First-principles data

Zr3CN2 (P-3m1) | PET-MAD-S 1.6 (machine-learned potential) | shear modulus (Hill average): 148.3 GPa | Young's modulus (Hill average): 361.9 GPa | elastic constant C11: 407.5 GPa | elastic constant C12: 111.6 GPa | elastic constant C13: 131.1 GPa | elastic constant C33: 376.0 GPa
tetragonal calcium dicarbide | PBE0@PBE | calculated smallest direct gap: 4.506 eV
MgZn2Se2Te (P3m1) | PBE0 | calculated smallest direct gap: 2.531 eV
aluminium (Fm-3m), +1.6% biaxial strain in the (111) plane | LDA | volume: 16.1 Å³ per atom [experiment: unstrained Al (Fm-3m): volume 16.41 Å³/atom (diffraction)]
AlBNP (P3m1), +0.8% biaxial strain in the (0001) plane | PBE | volume: 11.8 Å³ per atom
Ga2AlP3 (P3m1) | PET-OMAD-S (machine-learned potential) | elastic constant C44: 38.60 GPa | Poisson's ratio (Hill average): 0.267 | Vickers hardness (empirical estimate): 6.649 GPa | longitudinal speed of sound in a polycrystal: 6.246 km/s | transverse speed of sound in a polycrystal: 3.523 km/s | elastic Debye temperature: 428.2 K
zinc-blende indium monophosphide | LDA | hole mass (harmonic mean over directions): 0.084 m_e [experiment: hole mass 0.6 m_e (298 K, density-of-states)]
TaMo3 (Fm-3m) | PBEsol | volume: 15.8 Å³ per atom
Hf3Ge (Pm-3n) | PBEsol | density: 13.02 g/cm³ | mean distance to the nearest neighbour: 2.766 Å | lattice constant a: 5.373 Å | mean distance from the Hf site to its 14 nearest neighbours: 3.122 Å
B2NP (P-4m2), -1.5% biaxial strain in the (001) plane, other dimensions held | r2SCAN | mean distance to the nearest neighbour: 1.733 Å | shortest distance from B to its first shell of neighbours: 1.657 Å | longest distance from B to its first shell of neighbours: 1.873 Å
niobium hemicarbide (P-3m1), at 6 GPa | PBEsol | density of states within about 0.2 eV of the Fermi level: 0.488 states/eV per atom | mean Fermi velocity: 3.132 10⁵ m/s | Drude plasma energy (mean over directions): 3.479 eV | Drude plasma energy (in the basal plane): 3.451 eV | Drude plasma energy (along c): 3.534 eV | resistivity times mean free path, ρλ (mean over directions): 16.79 10⁻¹⁶ Ω m²
zinc-blende ZnS, -0.8% uniaxial strain along [111] | PET-OMAD-S (machine-learned potential) | volume: 19.1 Å³ per atom [experiment: unstrained ZnS (F-43m): volume 19.78 Å³/atom (diffraction)]
ordered AuAl0.75Ga1.25 (P-43m) | PBEsol | formation energy: -0.33 eV per atom
wurtzite zinc monoxide, -0.75% biaxial strain in the (0001) plane | PBEsol | volume: 11.7 Å³ per atom [experiment: unstrained ZnO (P63mc): volume 11.80 Å³/atom (diffraction)]
YAlN2 (P3m1) | PET-MAD-S 1.6 (machine-learned potential) | volume: 14.3 Å³ per atom
cadmoselite (cadmium(II) selenide) | PBEsol | volume: 28.3 Å³ per atom [experiment: volume 28.05 Å³/atom (diffraction)]